Within r²SCAN+D3(BJ)-ATM, Li4H2O2BrCl (space group Pm) (remark: doubtful) is found to have a hole mass (harmonic mean over directions) of 0.701 m_e.
TaSiC2 (space group Pmn21) was studied in r²SCAN, where its electron-phonon coupling constant λ equals 0.557 and its electrons' mean free path at 300 K equals 3.403 nm.
Within r²SCAN, MoP (space group P-6m2) (under uniaxial strain of +2.4% in the [1-100] direction) is found to have a lowest optical phonon at the zone centre (negative if imaginary) of 387.8 cm⁻¹.
When Li2O (Fm-3m) is measured, the band gap is 8.0 eV. Li2O (space group Fm-3m) was studied in PBEsol0, where its theoretical band gap equals 7.33 eV.
Within vdW-DF3-opt1, H5NBr2 (space group Imm2) is found to have an electron effective mass of 0.36 m_e.
Ga4TiHf3Sb4 (space group I4mm) was studied in GGA-PBEsol, where its longitudinal speed of sound in a polycrystal equals 4.164 km/s, its transverse speed of sound in a polycrystal equals 2.220 km/s and its elastic Debye temperature equals 271.2 K.
Within r²SCAN, Ca2HFCl2 (space group P-4m2) is found to have an electron effective mass of 0.64 m_e.
Pt4V3Ta (space group I4/mmm) was studied in LDA, where its density of states within about 0.4 eV of the Fermi level equals 0.826 states/eV per atom.
Experimentally, YOBr (P4/nmm) has a = 3.845, c = 8.255 Å (tetragonal, PbFCl type, single crystal). YOBr (space group P4/nmm) was studied in GGA-PBEsol, where its lattice constant a equals 3.804 Å, its lattice constant c equals 8.426 Å, its density equals 5.033 g/cm³, its mean distance to the nearest neighbour equals 2.522 Å and its mean distance from Y to its 4 nearest neighbours equals 2.210 Å.
Within HISS, Al2ZnSe4 (space group I-42m) (biaxially strained by -1% in the (110) plane) (remark: without LO-TO splitting) is found to have a highest zone-center phonon of 425 cm-1.
Within r²SCAN50, Ga2BaTe4 (space group P4/nbm) (using the BaIn2Te4 cell parameters) is found to have a theoretical smallest direct gap of 3.468 eV.
SrPt2GeAl (space group I-4m2) was studied in GGA-PBEsol, where its resistivity at 300 K equals 17.3 μΩ cm.